Computed values

CHGNet 0.3.0 (machine-learned potential) run on rock-salt PbTe, -1.2% uniaxial strain along [001] finished: cell volume per atom = 35 A^3/atom [experiment: unstrained PbTe (Fm-3m): volume = 33.73 Å³/atom (diffraction)]
DFT (r2SCAN) run on hcp La in P6_3/mmc (remark: doubtful) finished: mean magnitude of the group velocity on the Fermi surface = 3.065 10⁵ m/s
DFT-PBE run on H5 Ti4 in P-42m, +1.5% biaxial strain in the (001) plane finished: cell volume per atom = 9 A^3/atom
SevenNet-0 (machine-learned potential) run on Fe1 O6 Sr2 V1 in P4/mmm finished: cell volume per atom = 12 A^3/atom
PBE0 run on GeSi5N8 in Pm finished: calculated electronic band gap = 6.4 eV
DFT-PBEsol run on orthorhombic CaTiO3 in Pnma, -1% biaxial strain in the (001) plane finished: cell volume per atom = 11 A^3/atom [experiment: unstrained CaTiO3 (Pnma): volume = 11.17 Å³/atom (298 K, diffraction)]
r2SCAN+rVV10 run on Ni3Ru in R-3m finished: magnetization M = 0.6 μB per atom
revPBE run on Bi2 Te3, two-dimensional structure finished: mean 2D Young's modulus = 52.09 N/m